Q: What does DFT (r2SCAN) give for CaMgCu2P2 in P-3m1?
A: The lattice parameter a is 3.964 angstrom, the lattice parameter c is 7.347 angstrom, the density is 4.208 g/cm3 and the mean nearest-neighbour distance is 2.492 angstrom.

Task: estimate the PET-MAD-S 1.6 (machine-learned potential) result for CsLiGeF6 in P312.
Answer: average volume per atom 16.6 Å3/atom

Q: What does DFT (r2SCAN) give for BaWAs3 in C2/m?
A: The average volume per atom is 29.0 Å3/atom.

Task: estimate the PET-MAD-S 1.6 (machine-learned potential) result for La2Mo2C3 in C2/m.
Answer: Hill-averaged shear modulus G_H 57.53 GPa, Young's modulus (Voigt–Reuss–Hill average) 146.9 GPa, Poisson's ratio (Voigt–Reuss–Hill average) 0.277, longitudinal wave speed c_L in a polycrystal 5.075 km s⁻¹, shear sound speed (polycrystalline) 2.818 km s⁻¹ and Debye temperature (elastic) 366.6 K

Q: What does LAK give for Sc2Ru6B in Fm-3m (remark: doubtful: it includes the strain energy of another functional's geometry)?
A: The ΔE_f is -0.28 eV atom⁻¹.

Task: estimate the MACE-MPA-0 (machine-learned potential) result for PbGeSi4N8 in Pm.
Answer: lowest zone-centre optic mode frequency (negative when imaginary) 53.68 cm^-1

Task: estimate the r²SCAN+rVV10 result for VSTe in R-3m (remark: doubtful: it includes the strain energy of another functional's geometry).
Answer: ΔE_f -0.78 eV atom⁻¹

Q: What does hybrid DFT (HSE06) give for InAsSSe2 in P3m1?
A: The computed bandgap is 0.96 eV.

Q: What does HISS give for B20 RuSi ((111) in-plane biaxial strain of -0.75%)?
A: The computed minimum direct band gap is 1.091 eV.
When unstrained RuSi (P213) is measured, the band gap is 0.31 eV (activated resistivity).

Q: What does DFT (PBEsol) give for Mn3Pt4Ni4 in Immm ((001) in-plane biaxial strain of -0.75%) (remark: not the ground state)?
A: The net spin moment is 1.04 μB/atom.

Q: What does DFT (r2SCAN) give for L12 TaRh3 in Pm-3m?
A: The electronic DOS in a window of about ±0.2 eV centered on the Fermi energy is 0.494 states/eV per atom, the mean Fermi velocity ⟨v_F⟩ is 5.572 10⁵ m/s, the Hill-averaged shear modulus G_H is 163.2 GPa, the Young's modulus (Voigt–Reuss–Hill average) is 411.4 GPa, the elastic constant C11 is 445.3 GPa and the elastic constant C12 is 207.2 GPa.

Q: What does hybrid DFT (HSE06) give for ScIrPdB2 in I-4m2?
A: The average volume per atom is 12.1 Å3/atom.

Task: estimate the DFT-LDA result for HgCl2 in R-3m (on the lattice of CdCl2).
Answer: computed bandgap 1.82 eV
Experimentally, unstrained HgCl2 (Pnma) has a band gap of 4.4 eV.

Task: estimate the MEAM (force field) result for Cr3FeCo4 in I4/mmm.
Answer: bulk modulus K 202 GPa

Q: What does HISS give for Ta3CrAl2C2 in P3m1 (+3% biaxial strain in the (0001) plane, other dimensions held)?
A: The electronic DOS in a window of about ±0.2 eV centered on the Fermi energy is 0.241 states/eV per atom, the E_strain is 28.91 meV/atom and the avg. in-plane stress (+ = tension) is 10.34 GPa.

Task: estimate the DFT (r2SCAN) result for Sr2LaTaO6 in R-3.
Answer: bulk modulus K 131 GPa

Task: estimate the BLYP result for W2CoAl3 in R-3m (+3% biaxial strain in the (0001) plane).
Answer: electronic DOS in a window of about ±0.2 eV centered on the Fermi energy 0.318 states/eV per atom

Task: estimate the HSE12s result for CoNiAlSi2 in Pm.
Answer: electronic DOS in a window of about ±0.4 eV centered on the Fermi energy 0.166 states/eV per atom

Task: estimate the DFT-LDA result for Rb2Sc2As2S in I4/mmm (remark: doubtful: it includes the strain energy of another functional's geometry).
Answer: ΔE_f -1.11 eV atom⁻¹

Task: estimate the hybrid DFT (HSE06) result for CaTiIrAl in F-43m.
Answer: computed bandgap 1.32 eV

Q: What does MACE-MPA-0 (machine-learned potential) give for CaFeCoSiGe in P4mm?
A: The bulk modulus K is 99 GPa.

Q: What does SCAN+rVV10 give for PbGe4SiN8 in I-4?
A: The computed minimum direct band gap is 1.564 eV.

Q: What does DFT (r2SCAN) give for Au7In2Ga2 in C2/m (under 5 GPa pressure)?
A: The electronic DOS in a window of about ±0.4 eV centered on the Fermi energy is 0.244 states/eV per atom.

Task: estimate the hybrid DFT (HSE06) result for W3VTe8 in P-6m2 (remark: doubtful: it includes the strain energy of another functional's geometry).
Answer: ΔE_f -0.20 eV atom⁻¹